LDA gives InBeF3 (Pnma) (compare: mixture) a LDA equilibrium volume of 13.72 Å3/atom and an E_f (LDA) of -2.772 eV/atom. r²SCAN gives TiZn2O4 (Imma) a ρ of 5.34 g cm⁻³, a decomposition energy ΔE_d (compound minus competing phases) of 31 meV atom⁻¹ and a cohesive energy of the solid of 5.05 eV/atom. In the lab, TiZn2O4 (spinel, Fd-3m) shows a density of 5.12 g/cm³. r2SCAN+rVV10 predicts that zinc-blende BP has a ρ of 2.98 g cm⁻³, a decomposition energy ΔE_d (compound minus competing phases) of -305 meV atom⁻¹ and a cohesive energy of the solid of 5.42 eV/atom. Measurements on it find a density of 2.89 g/cm³ and a cohesive energy of 229 kcal/mol (four-coordinate structure). r²SCAN gives MgNiGa5 (P4/mmm) a net magnetization of 0.0 μB per atom. r2SCAN+rVV10 gives Te2I (P4/nmm) a volume of 37 Å3/atom. Measurements on Te2I (Pnma) find a volume of 35.98 Å³/atom (diffraction). VASP (PBEsol with hybrid band edges) predicts that 1200 °C-grown Si with 10^19.7/cm³ Ga doping and 10^19.3/cm³ P co-doping has a log10 of the p-type carrier density in 1/cm³ of 19.48, a log10 dopant solubility [cm^-3] of 20.10 and a chemical potential excess over saturation of -0.250 eV. r2SCANh gives RuCeC2 (Amm2) a ρ of 7.62 g cm⁻³. PBE spin-spin tensor gives NV⁻ in 3C-SiC with back C at (−0.8, −0.8, 0)% strain a D_ZFS of 2108 MHz and a rhombic ZFS parameter of 448 MHz. r²SCAN predicts that Au3Ag2S5 (C2/m) has a volume of 22 Å3/atom. r2SCAN+rVV10 predicts that the Th2Si3Te(010) surface (Ama2) has a surface energy γ of 0.3 J m-2. r²SCAN gives V2HfScSi2 (I4mm) a net magnetization of 0.0 μB per atom. r²SCAN predicts that ThTl2F6 (P-62m) has a formation enthalpy of -3.4 eV/atom. the Bethe-Salpeter equation (on r2SCAN's bands) gives CdLi2Cl4 (Cmmm) a BSE-calculated electron–hole binding energy of the lowest-lying spin-singlet exciton of 1.022 eV, an energy separation from S_1 to the first bright excitonic state of 595 meV, a total oscillator strength f_tot of the first bright exciton of 1.26 per nm³, a first bright exciton's oscillator strength in its most strongly absorbed polarisation of 3.8 per nm³ and an energy of the lowest singlet exciton relative to the lowest triplet of 286.3 meV. r²SCAN gives ZrNF (P21/c) a compression modulus of 161 GPa. r2SCAN+U predicts that the point defect V_O^{×} in Mn2BaO3 (Immm) (O-rich conditions) has an energy of formation of 5.3 eV. a learned potential, on slabs that it relaxed and DFT didn't gives Y2Co2I (P-6m2) (face: (0 0 1)) a ⟨γ⟩_Wulff (MLIP-relaxed slabs, not DFT-relaxed) of 0.85 J m-2, a Wulff area fraction of the main facet family from slabs relaxed with a machine-learning potential but not with DFT of 50 %, an equilibrium morphology flatness from MLFF-optimised slabs without DFT re-optimisation of 2.51, an elongation of the equilibrium crystal shape from slabs relaxed with a machine-learned potential rather than DFT of 1, an equilibrium morphology sphericity (slabs optimised by ML potential, not by DFT) of 0.82 and an area fraction of {001} facets in the Wulff shape (MLIP-relaxed slabs, no DFT relaxation) of 50 %. r2SCAN+rVV10 gives AlF3 (P6/mmm) a theoretical E_gap of 8.7 eV. In experiments on AlF3 (R-3c), the band gap is 11.0 eV (approximate value). r²SCAN gives InP: the InP(110) surface with 2 O, 1 Si and 2 H added, structure c3f588 an E − E_start of -4.21 eV. r²SCAN predicts that the BaMg2S3O12(01-12) surface (R-3c) has a surface energy γ of 0.6 J m-2. r²SCAN gives the VTiN2(10-12) surface (P63/mmc) a surface energy γ of 1.6 J m-2. GGA-PBEsol predicts that Ti on GaP(110) has an ideal work of adhesion of 8.40 J m-2 and an index of interface behavior S of 0.083. vdW-DF-cx predicts that 1T-PtTe2 has a net magnetization of 0.0 μB per atom. Our DFT code (PBEsol) predicts that Al2O3: α-Al2O3 with 1 N added and 3 O removed, in charge state +1, structure d544ec has an E − E_start of 0.08 eV. r²SCAN gives Au3Sc4BaSb (P4/nmm) a formation enthalpy of -0.9 eV/atom.